| Compound | Space group | Case | Theory | Remark | Result | experimental value |
|---|---|---|---|---|---|---|
| Ba2PbSnO6 | P4/mmm | - | MACE-MPA-0 (machine-learned potential) | - | volume per atom 15.6 A^3/atom | - |
| ZnCd3Te4 | P-43m | -3.6% uniaxial strain along [110], other dimensions held | DFT-LDA | - | mean nearest-neighbor separation 2.645 angstrom; shortest Zn–neighbor distance in the first coordination shell 2.581 angstrom; longest Zn–X distance (X = first-shell neighbor) 2.596 angstrom | - |
| AgNbP2 | R-3m | - | vdW-DF-C09 | - | ΔEf -0.20 eV atom⁻¹ | - |
| MnFeCo3Ni3 | P-4m2 | -1% (001) biaxial strain | DFT (PBE) | - | cell parameter a 3.525 angstrom; lattice parameter c 7.133 angstrom; D_calc 8.688 g cm⁻³; mean nearest-neighbor separation 2.491 angstrom; shortest Ni–neighbor distance in the first coordination shell 2.490 angstrom; longest Ni–X distance (X = first-shell neighbor) 2.525 angstrom | - |
| Fe3Co2Mn | P-3m1 | +2% biaxial strain in the (10-10) plane, other dimensions held | DFT (PBEsol) | doubtful | near-EF spin polarization 31.88 % | - |
| rhombohedral GeSe | R3m | - | rev-vdW-DF2 | - | cell parameter a 3.957 angstrom; lattice parameter c 10.19 angstrom; D_calc 5.464 g cm⁻³; mean nearest-neighbor separation 2.671 angstrom; minimum distance from Ge to any other atom 2.671 angstrom | c = 10.01 Å (powder XRD); GeSe (Pnma): density = 5.6 g/cm³ |
| Cd2MgS3 | P3m1 | - | DFT (PBEsol) | without LO-TO splitting | highest Γ-point phonon frequency 355 cm^-1 | - |
| ZrCo2 | Fd-3m | - | r2SCAN meta-GGA | - | DOS within ~0.2 eV of EF 1.210 states/eV per atom | - |